Compound & Symmetry & Case & Functional & Result & experiment \\
\hline
monoclinic CoYB2O6 & #15 & - & r²SCAN+U & ΔEf -2.64 eV atom⁻¹ & - \\
monoclinic Ru4O9 & #15 & (100) slab & DFT (r2SCAN) & surface formation energy 1.01 J/m² & - \\
monoclinic Ge2SeS & #6 & - & rev-vdW-DF2 & D_calc 4.83 g/cm3 & - \\
Cs12P4O3Se5S8 & P1 & - & hybrid DFT (HSE06) & calculated direct gap Eg^dir 3.34 eV; calculated E_gap with SO coupling 3.25 eV & - \\
BiOsO4 & Cmcm & - & hybrid DFT (HSE06) & calculated direct gap Eg^dir 1.98 eV & - \\
monoclinic ScLaSiO5 & #15 & - & DFT (r2SCAN) & calculated direct gap Eg^dir 4.89 eV & - \\
orthorhombic NbTaS4 & #51 & - & r²SCAN+rVV10 & ΔEf -1.22 eV atom⁻¹ & - \\
orthorhombic WAg4O5 & #63 & - & hybrid DFT (HSE06) & calculated electronic band gap 2.13 eV & - \\
orthorhombic Ni2CoZrP & #25 & without spin polarization & r²SCAN+rVV10 & ΔEf -0.61 eV atom⁻¹ & - \\
rhombohedral Al3MnLi3O7 & #166 & - & r²SCAN+U & modulus of elasticity in shear 94 GPa; Young's modulus (Y) 233 GPa & - \\
rhombohedral Fe8NbZr2Sc & #160 & (01-18) slab & r²SCAN+rVV10 & surface formation energy 2.77 J/m² & - \\
rhombohedral Zr7Sr2O16 & #148 & - & hybrid DFT (HSE06) & calculated direct gap Eg^dir 5.89 eV; calculated E_gap with SO coupling 5.73 eV; D_calc 5.62 g/cm3; decomposition energy (negative if stable) -8 meV per atom & - \\
orthorhombic NbSnO3F & #33 & - & hybrid DFT (HSE06) & total magnetic moment per atom 0.00 μB/atom & - \\
AlW3Mo2O12 & Cmmm & - & r²SCAN+U & ΔEf -2.27 eV atom⁻¹ & - \\
orthorhombic CuCo2Ge3 & #26 & - & DFT (r2SCAN) & volume 13.5 Å3/atom & - \\
triclinic Ca2Bi2P3O12Cl & #1 & - & hybrid DFT (HSE06) & calculated electronic band gap 5.26 eV & - \\
orthorhombic NbCo2BaN3 & #26 & - & DFT (r2SCAN) & volume 13.9 Å3/atom & - \\
monoclinic WTiN3 & #10 & - & DFT (r2SCAN) & calculated electronic band gap 0.00 eV & - \\
monoclinic Mn8Ti3Sc & #8 & - & DFT (r2SCAN) & ΔEf -0.12 eV atom⁻¹ & - \\
KMn4As3 & P4/mmm & - & r²SCAN+rVV10 & D_calc 4.68 g/cm3; crystal binding energy relative to isolated atoms 3.55 eV atom⁻¹ & - \\
rhombohedral WFeMn2O6 & #146 & - & PBE0 & calculated direct gap Eg^dir 3.04 eV; D_calc 6.50 g/cm3; decomposition energy (negative if stable) 19 meV per atom & - \\
Na2Se2O7 & P-1 & - & hybrid DFT (HSE06) & calculated electronic band gap 5.30 eV & - \\
triclinic Mn3S4 & #2 & - & r²SCAN+rVV10 & ΔEf -0.97 eV atom⁻¹ & - \\
Cu4WO5 & Cmc21 & - & DFT (r2SCAN) & ΔEf -1.20 eV atom⁻¹ & - \\
cubic Pt3Th & #221 & (110) slab & DFT (r2SCAN) & surface formation energy 1.57 J/m² & - \\
cubic FeBiBa2O6 & #225 & - & r²SCAN+U & largest site-resolved magnetic moment 3.93 μB; saturation magnetization 0.00 T; energy advantage of parallel spin alignment over the best alternative arrangement -127 meV per magnetic atom & - \\
WSe2 & Pnma & (001) surface & DFT (r2SCAN) & work function 5.23 eV & WSe2 (layered bulk crystal, P63/mmc): work function 4.36 eV ((001) face, XPS secondary electron cutoff) \\
rhombohedral Rh3CrO6 & #146 & - & hybrid DFT (HSE06) & ΔEf -1.24 eV atom⁻¹ & - \\
rhombohedral Ge2V3S6 & #148 & - & DFT (r2SCAN) & volume 18.7 Å3/atom & - \\
orthorhombic Al2MgSiO6 & #62 & - & DFT (r2SCAN) & total magnetic moment per atom 0.00 μB/atom & - \\
orthorhombic PdNi4 & #71 & - & r²SCAN+rVV10 & largest site-resolved magnetic moment 0.86 μB; saturation magnetization 0.69 T; abs(P(EF)) 77 %; energy advantage of parallel spin alignment over the best alternative arrangement 26 meV per magnetic atom & - \\
orthorhombic AuTlSe & #51 & - & DFT (r2SCAN) & ΔEf -0.33 eV atom⁻¹ & - \\